DFT results

LDA gives orthorhombic NbSi2Ta (Pmmm) a softest optical mode frequency at q = 0 (negative if unstable) of -88.70 cm^-1. HSE06+D3(BJ) predicts that monoclinic GeN4Sn2 (P2_1/m) has a calculated smallest direct gap of 1.899 eV. LDA gives tetragonal Br2CsH2Rb3 (I4/mmm) an electron effective mass of 0.49 m_e. PET-OMat-S (machine-learned potential) predicts that tetragonal MnSn2 (I4/mcm) (-0.5% uniaxial strain along [100]) has a strain energy E_s of 0.203 meV atom⁻¹ and a uniaxial stress σ (positive in tension) of -0.712 GPa. PBE gives C15 ZrV2 (Fd-3m) a cell volume per atom of 16.6 Å³ per atom. Experiment gives ZrV2 (Fd-3m) a volume of 17.15 Å³/atom (diffraction). PET-MAD-S 1.6 (machine-learned potential) predicts that monoclinic HfO6SiZr (P2) (at 1.5 GPa) has a cell volume per atom of 20.3 Å³ per atom. r2SCAN predicts that monoclinic NbSi4Ti (C2/m) (+1.5% biaxial strain in the (001) plane) has a cell volume per atom of 14.9 Å³ per atom. PBE gives Ni3Cu7Sn3 (P63) a maximum site-projected spin moment of 0.000 Bohr magnetons.